First-principles data

At the PBE+D3(BJ) level, monoclinic HfPtS2Se2 (space group Pm, no. 6) (remark: without LO-TO splitting) shows a highest zone-center phonon frequency of 327 cm-1.
According to DFT (PBEsol), Cu2PbGeS4 (space group I-4) has a volume of 21 Å³/atom.
According to revPBE, orthorhombic hafnium zirconium niobium nitride HfZrNbN3 (space group Imm2, no. 44) (+1.5% biaxial strain in the (100) plane) has a calculated band gap of 0.0 eV.
As measured, GaP (F-43m) has a volume of 20.24 Å³/atom (diffraction). According to DFT (PBEsol), GaP (space group R-3m) has a volume of 20 Å³/atom.
According to r2SCAN meta-GGA, Cs3La3Si2Cl4 (space group Cc) has a hole mass (harmonic mean over directions) of 1.952 m_e.
At the PET-OMAD-S (machine-learned potential) level, eta-AuSn4 (space group Ccce, no. 68) (-0.8% biaxial strain in the (010) plane) shows an energy relative to the unstrained cell of 0.743 meV/atom and a mean in-plane stress, positive in tension of -0.607 GPa.
Measurements on Cr2TeO6 (P42/mnm) find an ordered moment of 2.45 μB (powder, for Cr, 4.2 K, neutron diffraction). At the r2SCAN meta-GGA level, inverse trirutile Cr2TeO6 shows a largest spin moment on one atom of 2.820 μB.
At the HSE06 hybrid DFT level, hexagonal indium scandium oxide InScO2 (space group P63/mmc, no. 194) shows a calculated band gap of 0.0 eV.
According to PBE+D3(BJ), orthorhombic ordered Sb2Se1.5S1.5 (space group Pmn21, no. 31) (-1.6% biaxial strain in the (010) plane) has a lattice constant a of 3.854 Å, a lattice constant b of 11.68 Å, a lattice constant c of 10.96 Å, a density of 5.523 g/cm³, a mean distance to the nearest neighbour of 2.605 Å and a shortest distance from Se to its first shell of neighbours of 2.645 Å.
According to DFT (PBE), orthorhombic Ti-W compound TiW2 (space group Fmmm, no. 69) has a bulk modulus of 226 GPa.
Experimentally, ScNiSb (F-43m) has a = 6.076 Å (half-Heusler, MgAgAs type, 300 K, powder X-ray diffraction). According to DFT (PBEsol), half-Heusler ScNiSb (space group F-43m) has a density of 6.806 g/cm³, a mean distance to the nearest neighbour of 2.614 Å, a lattice constant a of 6.037 Å and a mean distance from the Sc site to its 4 nearest neighbours of 2.614 Å.
Measurements on CdZn3O4 (alloy, P63mc) find a band gap of 2.46 eV (film, near-band-edge luminescence). According to HSE06@PBE, CdZn3O4 (space group Amm2) has a calculated smallest direct gap of 1.746 eV.
At the rVV10 level, orthorhombic B2NP (space group Amm2, no. 38) shows a mean electron effective mass of 0.48 m_e.
At the r2SCAN0 level, trigonal ScGe2SbTe5 (space group P3m1, no. 156) (+1% uniaxial strain along [1-100]) shows a calculated band gap of 1.2 eV.
According to DFT (PBE), LaRu2P2 (space group I4/mmm) (+2.4% biaxial strain in the (110) plane) has a density of states within about 0.2 eV of the Fermi level of 0.580 states/eV per atom, an energy relative to the unstrained cell of 15.21 meV/atom and a mean in-plane stress, positive in tension of 5.619 GPa.
At the DFT (PBE) level, rhombohedral indium gallium oxide InGaO3 (space group R3c, no. 161) (-1.5% biaxial strain in the (11-20) plane) shows a lattice constant a of 5.286 Å, a lattice constant c of 13.83 Å, a density of 6.830 g/cm³, a mean distance to the nearest neighbour of 1.990 Å, a shortest distance from O to its first shell of neighbours of 1.948 Å and a longest distance from O to its first shell of neighbours of 2.284 Å.